Compound; Space group; System; Theory; Remark; Volume per atom [Å³ per atom]; experiment
NiPS3; C2/m; +3% uniaxial strain along [100]; PBE+D3(BJ); not the ground state; 18.0; -
BaCaTi2O6; Fm-3m; -; PET-OMat-S+D3(BJ) (machine-learned potential); -; 12.2; -
In2Al3NP4; Cm, no. 8; biaxially strained by -1% in the (010) plane; GFN1-xTB (tight binding); -; 20.9; -
TaZrC2; R-3m; -; PBE; -; 12.0; -
Al3P2As; P3m1, no. 156; +1% [0001] uniaxial strain; PBEsol; -; 21.4; -
Ge3C; P3m1; -; GFN1-xTB (tight binding); -; 18.6; -
TaNbN2; P-6m2; +3.6% biaxial strain in the (10-10) plane; PET-OMat-S (machine-learned potential); -; 11.4; -
ordered GeS0.5Se0.5; R-3m, no. 166; -; SevenNet-0 (machine-learned potential); -; 21.7; -
TaRuCN; P3m1, no. 156; -; PBEsol; -; 10.3; -
HfTaTi2Si4; Pmm2; -; PBE; -; 15.9; -
CoNiSi4; R-3m; -1.5% uniaxial strain along [0001]; rev-vdW-DF2; -; 12.8; -
Fe7Ni; C2/m, no. 12; +1.6% [100] uniaxial strain; EAM (force field); -; 11.6; -
H2TaNbO6; R3, no. 146; -; PBE; -; 9.2; -
InGaAl2Sb4; Pmm2, no. 25; under 2 GPa pressure; PBEsol; -; 29.3; -
FeCo5Pt6; Cmmm, no. 65; biaxially strained by +1.5% in the (001) plane; EAM (force field); -; 13.0; -
CaAl2ZrO6; I-42m, no. 121; -; PBE; -; 10.1; -
rock-salt InN; Fm-3m; at 3 GPa; PBEsol; -; 12.4; InN (P63mc) at ambient pressure: volume 15.39 Å³/atom (diffraction)
Rh3PtNi2Al6; P4mm; -0.75% biaxial strain in the (001) plane; r2SCAN+rVV10; -; 12.8; -
anti-Ruddlesden-Popper Sr4P2O; -; biaxially strained by +3% in the (001) plane; PBE; -; 27.9; -
LaScO3; C2/m; -1% biaxial strain in the (100) plane; r2SCAN; -; 16.1; unstrained LaScO3 (Pnma): volume 13.31 Å³/atom (diffraction)
clinocervantite (SbO2); -; -; r2SCAN; -; 12.8; volume 12.66 Å³/atom (diffraction)
HfZrV2Si4; Pmm2, no. 25; -; r2SCAN; -; 15.6; -
InVO4; I41/a, no. 88; -; PBEsol; -; 10.9; InVO4 (Cmcm): volume 13.53 Å³/atom (diffraction)
Cd4S2SeTe; Cm, no. 8; -; Stillinger-Weber (force field); -; 27.7; -